| compound | space group | case | experimental value | method | remark | result |
|---|---|---|---|---|---|---|
| TaSiC₂ | P3m1, No. 156 | - | - | PET-OMat-S (machine-learned potential) | - | volume 12.4 Å³ per atom |
| Al3As2Sb | I-4m2 | -2% biaxial strain in the (001) plane | - | DFT (r2SCAN) | - | theoretical band gap 1.33 eV |
| Lu₂Mn₂Ga₂O₉ (lutetium manganese gallium oxide) | Pbam, No. 55 | - | - | PBE+U | - | formation energy -2.66 eV per atom |
| In2GaAlO6 | R3 | - | - | GW (G0W0@PBE) | - | theoretical smallest direct gap 3.937 eV |
| Pt2GeSi | Pmn21 | +1% biaxial strain in the (010) plane, other dimensions held | - | DFT-PBEsol | - | theoretical band gap 0.00 eV |
| intermetallic FeCoPtNi | Pmm2, No. 25 | under uniaxial strain of +1.6% in the [010] direction, other dimensions fixed | - | vdW-DF-C09 | - | density of states within about 0.2 eV of the Fermi level 1.035 states/eV per atom; mean Fermi velocity 2.744 10⁵ m/s; spin polarisation near the Fermi level -62.02 %; largest spin moment on one atom 2.745 μB |
| LiLaSb2O7 | I-4m2 | - | - | DFT (r2SCAN) | - | electron effective mass 0.31 electron masses |
| C14 TaCr₂ | - | external pressure of 15 GPa | - | DFT-PBEsol | - | density of states within about 0.4 eV of the Fermi level 0.921 states/eV per atom |
| InGa₂P₃ (indium gallium phosphide) | P3m1, No. 156 | external pressure of 1.5 GPa | - | LAK | - | theoretical band gap 1.97 eV |
| TaWMo₂Si₈ (tantalum tungsten molybdenum silicide) | Cmm2, No. 35 | external pressure of 6 GPa | - | PBE+rVV10L | - | volume 13.4 Å³ per atom |
| NaTi₄BiO₈ (sodium titanium bismuth oxide) | R3m, No. 160 | - | - | SevenNet-0 (machine-learned potential) | - | volume 12.4 Å³ per atom |
| cubic Laves phase LuAl2 | Fd-3m | +1.5% biaxial strain in the (001) plane, other dimensions held | - | revPBE | - | density of states within about 0.2 eV of the Fermi level 0.578 states/eV per atom |
| Zr3CN | R3c | +2% biaxial strain in the (10-10) plane | - | DFT (LDA) | - | volume 14.6 Å³ per atom |
| HfGe₂SiO₈ | P3, No. 143 | - | - | DFT-PBE | - | formation energy -2.32 eV per atom |
| InBP₂ | R3m, No. 160 | external pressure of 6 GPa | - | PBE+D3 | - | density of states at the Fermi level 0.170 states/eV per atom; mean Fermi velocity 4.675 10⁵ m/s |
| LiNbO3-type InFeO3 | R3c | +2% biaxial strain in the (11-20) plane | - | DFT (r2SCAN) | not the ground state | magnetic moment 1.00 μB per atom |
| SrBaHf₂O₆ (strontium barium hafnium oxide) | P4/mmm, No. 123 | - | - | SevenNet-l3i5 (machine-learned potential) | - | elastic constant C44 82.31 GPa; Poisson's ratio (Hill average) 0.249; longitudinal speed of sound in a polycrystal 6.111 km/s; transverse speed of sound in a polycrystal 3.531 km/s; elastic Debye temperature 478.3 K |
| TiNbAlC | P-3m1 | +1.2% uniaxial strain along [1-100] | - | DFT (LDA) | - | volume 13.8 Å³ per atom |
| 1T-NiTe₂ | - | - | - | DFT-PBE | - | density of states within about 0.2 eV of the Fermi level 0.529 states/eV per atom; mean Fermi velocity 6.069 10⁵ m/s |
| Pb₂ZrTiO₄S₂ | I4mm, No. 107 | - | - | hybrid DFT (HSE06) | - | theoretical band gap 2.25 eV |
| Li₆S₂HI | C2, No. 5 | - | - | MACE-MPA-0 (machine-learned potential) | - | volume 18.4 Å³ per atom |
| In₂GaAlN₄ (indium gallium aluminum nitride) | P2₁, No. 4 | +3% shear deformation between [100] and [010] | - | DFT (r2SCAN) | - | energy relative to the unstrained cell 2.667 meV/atom; shear stress 2.184 GPa |
| Ti₂Co₂NiSi₄ (titanium cobalt nickel silicide) | P3m1, No. 156 | under biaxial strain of +0.75% in the (112̄0) plane | - | DFT-PBEsol | - | density of states within about 0.2 eV of the Fermi level 0.511 states/eV per atom; energy relative to the unstrained cell 1.004 meV/atom; mean in-plane stress, positive in tension 1.788 GPa |
| In₃AlP₂N₂ | Amm2, No. 38 | - | - | PET-OMat-S+D3(BJ) (machine-learned potential) | - | volume 18.7 Å³ per atom |
| intermetallic CdPt₇ | Fm3̄m, No. 225 | - | - | GFN1-xTB (tight binding) | - | shear modulus (Hill average) 10.45 GPa; Young's modulus (Hill average) 30.76 GPa; elastic constant C11 220.3 GPa; elastic constant C12 169.3 GPa; elastic constant C44 5.17 GPa |
| GeZrN₂ | P6̄m2, No. 187 | - | - | PET-OMat-S (machine-learned potential) | without LO-TO splitting | highest zone-center phonon 519 cm⁻¹ |
| SrMgCuAs₂ (strontium magnesium copper arsenide) | P3m1, No. 156 | - | - | DFT-PBE | without LO-TO splitting | highest zone-center phonon 309 cm⁻¹ |
| gamma-Mg₂SiO₄ | - | under biaxial strain of -2% in the (001) plane | unstrained Mg2SiO4 (Fd-3m): volume = 9.36 Å³/atom (diffraction) | PET-OMat-S (machine-learned potential) | - | volume 9.4 Å³ per atom |
| Sn₅Si₉ (tin silicide) | R3m, No. 160 | with the lattice vectors of Ge₅Si₉ | - | DFT-PBE | - | density of states within about 0.4 eV of the Fermi level 0.112 states/eV per atom |
| ZrTiSe₄ (zirconium titanium selenide) | I4̄m2, No. 119 | - | - | DFT-PBE | - | density of states within about 0.2 eV of the Fermi level 0.236 states/eV per atom |
| TaCrAlC (tantalum chromium aluminum carbide) | P3̄m1, No. 164 | external pressure of 10 GPa | - | DFT-PBEsol | - | volume 12.0 Å³ per atom |
| InGaScAlO₆ | Cm, No. 8 | under biaxial strain of +1.2% in the (001) plane | - | MACE-MPA-0 (machine-learned potential) | - | volume 12.4 Å³ per atom |